Calculated properties

Within DFT (PBE), a sheet of TaWS4 [Cm] (2 layers) is found to have a work function φ of 5.6 eV.
the hexagonal close-packed Ru(0001) surface (thickness t = 6.4 Å) was studied in DFT-LDA, where its work function φ equals 5.4 eV. Experimentally, it has a work function of 5.52 eV (single crystal, (0001) face, photoemission).
Within WC, the (110) surface of TaNiSi [F-43m] (9.9 Å film) is found to have a work function φ of 4.5 eV.
Within DFT-LDA, a (010)-oriented surface of InGaSb2 (indium gallium antimonide) [Cm, monoclinic] (thickness t = 11.4 Å) is found to have a work function φ of 4.5 eV.
Within DFT (PBEsol), a (100)-oriented surface of PdNiGaAs (palladium nickel gallium arsenide) [Pmn21, orthorhombic] (thickness t = 7.0 Å) is found to have a work function φ of 4.8 eV.
The (111) surface of Au3Cu [Pm-3m] (6.9 Å film) was studied in DFT (r2SCAN), where its work function φ equals 5.1 eV.
the corundum-type Ti2O3(0001) surface [R-3c, rhombohedral] (thickness t = 9.3 Å) was studied in DFT (PBEsol), where its work function φ equals 3.2 eV. Experimentally, Ti2O3 (R-3c) has a work function of 3.9 eV (single crystal, (10-12) face, UHV cleaved).
the B1 BiY(001) surface (thickness t = 19.0 Å) was studied in RPBE, where its work function φ equals 3.9 eV.
A sheet of 4H-NbSe2 [P-6m2] (1 layer) was studied in optB88-vdW, where its work function φ equals 5.7 eV. In experiments on NbSe2 (P63/mmc), the work function is 5.9 eV.
The (100) surface of Ru3Pt [Imm2] (4.1 Å film) was studied in DFT (PBE), where its work function φ equals 4.6 eV.
A (111) film of Ni (about 10 Å thick, with Au for the outermost Ni) was studied in DFT (PBE), where its work function φ equals 5.0 eV.
A (11-20)-cut slab of ScBC (roughly 7 angstroms thick) was studied in hybrid DFT (HSE06) (remark: doubtful: this k-mesh is coarse for a metal), where its work function φ equals 3.5 eV.
An atomically thin sheet of BaZrTe6 (barium zirconium telluride) [Amm2, orthorhombic] (1 monolayer) was studied in DFT-LDA (remark: doubtful), where its work function φ equals 4.7 eV.
Within DFT (PBEsol), a (110)-cut slab of intermetallic Ni2ZnGa (around 8 angstroms thick, outermost gallium swapped out for indium) is found to have a work function φ of 4.5 eV.
Within DFT (PBEsol), a (100)-oriented surface of FeVSi2 (iron vanadium silicide) [P21, monoclinic] (thickness t = 9.1 Å) (remark: doubtful) is found to have a work function φ of 3.8 eV.
Within AM05, a (100)-cut slab of VO2 (vanadium oxide) (roughly 9 angstroms thick) is found to have a work function φ of 5.6 eV.